Computed values

formula & symmetry & system & functional & remark & result & experiment \\
\hline
tetragonal Ta-Ru-Al compound Ta$_2$Ru$_3$Al & P4/mmm, no. 123 & - & MS2 & - & ΔE$_f$ -0.56 eV/atom & - \\
OF2 & I41/amd & - & r²SCAN+D3(BJ) & doubtful: two programs disagree under rVV10 & volume per atom 16.5 Å3/atom & - \\
trigonal HfSeTe & P3m1, no. 156 & at p = 4.5 GPa & DFT-HSE06 & - & calculated band gap 0.00 eV & - \\
orthorhombic Ir-Al compound IrAl$_3$ & Cmcm, no. 63 & - & PET-MAD-S 1.6 (machine-learned potential) & - & volume per atom 15.0 Å3/atom & - \\
cubic Li-Hf-Pd-Al compound LiHfPdAl & F$\bar{4}$3m, no. 216 & - & PET-MAD-S 1.6+D3(BJ) (machine-learned potential) & without LO-TO splitting & maximum zone-center phonon frequency (no LO-TO splitting) 413 1/cm & - \\
monoclinic Ba-Pd-Zn-Ga compound BaPdZnGa & Cm, no. 8 & - & optPBE-vdW & - & calculated band gap 0.00 eV & - \\
orthorhombic IrSiGe & Pmn2$_1$, no. 31 & - & DFT-PBEsol & - & ΔE$_f$ -0.37 eV/atom & - \\
beta-molybdenum diboride & R$\bar{3}$m, no. 166 & at p = 10 GPa & DFT-r2SCAN & - & volume per atom 8.8 Å3/atom & MoB2 (P6/mmm) at ambient pressure: volume 8.27 Å³/atom (diffraction) \\